Calculated properties

Formula, Space group, lab value, Method, Volume [Å³ per atom]
PrAlGeH, P4/nmm, -, r2SCAN, 17.5
Li2SrSiO4, I-42m, -, r2SCAN, 11.1
scheelite-type DyVO4, -, DyVO4 (I41/amd): volume = 13.34 Å³/atom (diffraction), r2SCAN, 11.7
Cd(H2PO2)2, C2/c, "volume = 12.05 Å³/atom (293 K, diffraction)", r2SCAN+D4, 11.8
MnTa3Se8, Imm2, -, r2SCAN+rVV10, 21.8
Sr10MnRu4O20, I4/m, -, r2SCAN, 13.7
Cu2CdIn2Se5, C2221, -, r2SCAN, 25.4
chalcopyrite CuAlS2, -, volume = 18.57 Å³/atom (diffraction), r2SCAN+rVV10, 18.2
NaPbF3, Pnma, -, r2SCAN, 15.0
Ca3WO6, P21/c, volume = 12.91 Å³/atom (diffraction), r2SCAN+rVV10, 12.7
Y5Al3, P63/mcm, -, r2SCAN, 27.7
Hf2CAs, P63/mmc, -, r2SCAN, 15.8
Cs2GeS3, Cmce, -, r2SCAN+rVV10, 33.0
Zn2V3O8, P63mc, -, r2SCAN+U, 10.5
HoMgIn, P-62m, -, r2SCAN+rVV10, 24.6
HfTiZnN, P63mc, -, r2SCAN, 14.3